chalcopyrite CdSnAs2
functional: r2SCAN+rVV10
bulk modulus: 58 GPa

zinc-blende InSb
functional: SCAN
bulk modulus: 43 GPa
observed: bulk modulus = 48.1 GPa (single crystal, 0 K, ultrasonic pulses)

B2 YMg (Pm-3m)
functional: LAK
bulk modulus: 46 GPa
observed: bulk modulus = 42 GPa (Voigt average from measured stiffnesses)

MnP-type NiSi (Pnma)
functional: vdW-DF-cx
bulk modulus: 178 GPa
observed: bulk modulus = 165 GPa (powder, 300 K, synchrotron X-ray diffraction in a diamond anvil cell)

tetragonal MgF2
functional: OFR2
bulk modulus: 105 GPa
observed: bulk modulus = 99.57 GPa (rutile, polycrystal, 298 K, isothermal, ultrasonic pulse)

sphene (CaTiSiO5) (C2/c)
functional: r2SCAN+D3
bulk modulus: 139 GPa
observed: bulk modulus = 131.4 GPa (titanite structure, A2/a, isothermal, high-pressure phase, fit to data above 3.6 GPa, K' fixed at 4, high-pressure X-ray diffraction)

orthorhombic FeOCl (Pmmn)
functional: r2SCAN+D4
bulk modulus: 41 GPa
observed: bulk modulus = 45 GPa (FeOCl type, 6 K, XRD equation of state)

Zr2SnC MAX phase (P6_3/mmc)
functional: r2SCANh
bulk modulus: 138 GPa